Calculated properties

B3LYP predicts that HfSi<sub>3</sub>O<sub>8</sub> (C2/m) has a computed minimum direct band gap of 5.646 eV.
r²SCAN gives Sc3SiC (Pm-3m) (remark: without LO-TO splitting) a highest-frequency Γ mode without LO–TO splitting of 561 cm⁻¹.
r²SCAN gives Ca2CdZnTe2Se2 (Pmm2) (remark: doubtful) a hole eff. mass (directional harmonic avg.) of 1.379 m0.
GGA-PBEsol predicts that InSb-IV (Cmcm) (+2.4% uniaxial strain along [100], other dimensions held) has a D(E) averaged from about 0.4 eV below to about 0.4 eV above E<sub>F</sub> of 0.396 states/eV per atom, a strain energy of 6.201 meV per atom and a σ<sub>uniaxial</sub> (tensile > 0) of 3.012 GPa.
r²SCAN gives RuGe<sub>2</sub>Al<sub>6</sub> (P-62m) a V/N of 16.4 Å³/atom.
r²SCAN predicts that Sn2Ge3SiN8 (R3m) (+1.5% uniaxial strain along [0001], other dimensions held) has a computed band gap E<sub>g</sub> of 1.78 eV.
r2SCAN+D4 gives Au<sub>2</sub>Li<sub>6</sub>IBr<sub>3</sub> (C2) a computed minimum direct band gap of 2.612 eV.
In the lab, ReO3 (Pm-3m) shows a plasma energy of 5.5 eV (by Drude analysis of optical data, on a bulk sample). In the lab, unstrained ReO3 (Pm-3m) shows a plasma energy of 5.5 eV. GGA-PBEsol predicts that cubic ReO<sub>3</sub> (+1.5% strain applied along the [111] axis) has a D(E) averaged from about 0.2 eV below to about 0.2 eV above E<sub>F</sub> of 0.220 states/eV per atom, a Fermi-surface average of v<sub>F</sub> of 8.687 10⁵ m/s, an isotropically averaged Drude plasma energy of 5.794 eV, an ab-plane unscreened plasma frequency of 5.757 eV, a Drude plasma frequency for light polarized along c of 5.867 eV and a direction-averaged ρλ of 13.04 10⁻¹⁶ Ω m².
GGA-PBEsol predicts that ordered Cd<sub>0.5</sub>Zn<sub>0.5</sub>Se (P-4m2) ((001)-plane biaxial strain: +2%) (remark: without LO-TO splitting) has a highest-frequency Γ mode without LO–TO splitting of 198 cm⁻¹.
r2SCAN+D4+SOC predicts that francium cesium potassium iodide (Fr<sub>2</sub>CsK<sub>3</sub>I<sub>6</sub>) (C2/m) (remark: doubtful: it includes the strain energy of another functional's geometry) has a heat of formation of -1.86 eV atom⁻¹.
WC gives BaLa<sub>2</sub>Cu intermetallic (P4mm) a D(E) averaged from about 0.2 eV below to about 0.2 eV above E<sub>F</sub> of 1.150 states/eV per atom and a Fermi-surface average of v<sub>F</sub> of 3.218 10⁵ m/s.
PET-OMat-S (machine-learned potential) gives SnZn<sub>2</sub>SeS<sub>3</sub> (Cm) a transverse elastic wave velocity in the polycrystal of 2.298 km s⁻¹ and a Debye temperature (elastic) of 262.2 K.
PET-OMat-S (machine-learned potential) predicts that tungsten ruthenium silicide (WRu<sub>3</sub>Si<sub>2</sub>) (P4/mmm) has a bulk modulus K of 265 GPa.
HSE06 gives calcium lanthanum tantalum oxide (Ca<sub>2</sub>LaTaO<sub>6</sub>) (R-3) (P = 5 GPa) a computed band gap E<sub>g</sub> of 5.37 eV.
r2SCAN+SOC gives NbAg<sub>3</sub> intermetallic (P4/nmm) a D(E) averaged from about 0.2 eV below to about 0.2 eV above E<sub>F</sub> of 0.546 states/eV per atom.
PBEsol+SOC predicts that AgYTeSe (Cmm2) has an electron effective mass of 0.30 m0.
HSE06 predicts that Ca<sub>5</sub>Mg intermetallic (P4/mmm) (remark: doubtful: it includes the strain energy of another functional's geometry) has a heat of formation of -0.02 eV atom⁻¹.
r²SCAN gives MgCd3S4 (P-43m) a static dielectric constant ε<sub>0</sub> of 8.2.
GFN1-xTB (tight binding) gives Ge<sub>2</sub>Si<sub>3</sub>C<sub>2</sub> (R3m) (P = 4 GPa) a D(E) averaged from about 0.4 eV below to about 0.4 eV above E<sub>F</sub> of 0.145 states/eV per atom.
r²SCAN predicts that rubidium yttrium scandium sulfide (Rb<sub>2</sub>YScS<sub>4</sub>) (P-3m1) has an electron effective mass of 0.79 m0.
MACE-MPA-0 (machine-learned potential) predicts that Sc<sub>4</sub>PAsBi<sub>2</sub> (P2/m) (P = 1.5 GPa) has a V/N of 22.6 Å³/atom.
PBEsol+DMFT gives Ti<sub>4</sub>Hf<sub>2</sub>CN<sub>5</sub> (P3m1) a maximum PM-phase persistent d-shell moment of 0.108 Bohr magnetons, a maximum short-time (τ = 0) d-shell moment of 1.443 Bohr magnetons and a quasi-particle mass in units of the bare band mass of 1.146.
optB88-vdW predicts that TlLi<sub>2</sub>SbBr<sub>6</sub> (R-3) (remark: without LO-TO splitting) has a highest-frequency Γ mode without LO–TO splitting of 252 cm⁻¹.
PET-MAD-S 1.6 (machine-learned potential) predicts that Hf<sub>3</sub>Cu<sub>2</sub>Ag intermetallic (Cmm2) has a G<sub>H</sub> of 49.68 GPa, a Young's modulus (Voigt–Reuss–Hill average) of 131.0 GPa, an ω<sub>max</sub>(Γ) of the simulation cell of 178.1 cm⁻¹, an excess enthalpy over a mechanical mixture of P4/nmm HfCu and P4/nmm HfAg of 23.45 meV per atom, a polycrystalline Poisson's ratio ν (Hill average) of 0.319 and a polycrystalline longitudinal sound velocity of 3.929 km s⁻¹.